Computed values

compound; symmetry; system; theory; remark; result; experimental value
MgCaSrPAs; Cmc21, #36; -; DFT (r2SCAN); -; "lattice parameter along the a axis 4.313 angstrom; lattice parameter b 16.66 angstrom; unit cell dimension c 7.229 angstrom; volumetric mass density 3.298 g/cm³; mean distance to the closest neighbouring atom 2.758 angstrom; average distance from Ca to its 9 nearest neighbors 3.158 angstrom"; -
Zr2AgAl3; R-3m; -; hybrid DFT (HSE06); -; heat of formation -0.49 eV atom⁻¹; -
gallium aluminum phosphide (GaAl5P6); P-4m2, #115; external pressure of 4 GPa; hybrid DFT (HSE06); -; calculated E_g 2.20 eV; -
rubidium lead iridium hydride (RbPbIrH6); P3m1, #156; -; DD-r²SCANH; -; calculated direct gap E_g,dir 3.826 eV; -
SiGeCl4; Pmn21; -; DFT (LDA); -; volume 25.6 Å³ per atom; -
GeSn3S7Se; P3m1, #156; -; r²SCAN+rVV10; without LO-TO splitting; maximum zone-center phonon frequency (no LO-TO splitting) 369 cm⁻¹; -
ordered Cd0.5Zn0.5Rh; Fm-3m, #225; -; PET-OMAD-S (machine-learned potential); -; compression modulus 171 GPa; -
MoSbAs; C2/m; -; DFT (r2SCAN); -; lowest ω_opt(Γ) (< 0 if imaginary) 103.4 cm⁻¹; -
α-magnesium sesquicarbide; -; (001)-plane biaxial strain: -3.6%, cell clamped out of plane; DSH; -; calculated direct gap E_g,dir 4.389 eV; -
9R copper; -; -; r²SCAN+D3(BJ); -; "mean density of states in a window of roughly ±0.2 eV centred on E_F 0.284 states/eV per atom; mean Fermi speed 10.72 10⁵ m/s; intraband plasma frequency ω_p (isotropic average) 8.959 eV; basal-plane Drude plasma energy ħω_p 8.916 eV; unscreened plasma frequency along c 9.044 eV; ρ_0λ averaged over transport directions 6.773 10⁻¹⁶ Ω m²"; Cu (Fm-3m): plasma energy = 9.3 eV (optical constants), plasma energy = 8.8 eV (Drude fit to optical data)
LaNiBi2; P4/nmm; -; DFT-PBEsol; -; heat of formation -0.59 eV atom⁻¹; -
RbLi7O4; P-43m; -; DD-RSH-CAM; -; calculated E_g 6.69 eV; -
Sc2AlInO6; P21/c; -; DFT-PBEsol; doubtful; directionally averaged hole effective mass (harmonic mean) 2.324 m₀; -
magnesium lanthanum niobium oxide (Mg2LaNbO6); I4/m, #87; -; r²SCAN+rVV10; -; m_e* 0.36 m₀; -
Co4Ni4As3P; I4mm; -; DFT (r2SCAN); -; volume 11.9 Å³ per atom; -
niobium dioxyfluoride (NbO2F); Cc, #9; -; PET-OMat-S+D3(BJ) (machine-learned potential); -; lowest ω_opt(Γ) (< 0 if imaginary) 70.13 cm⁻¹; -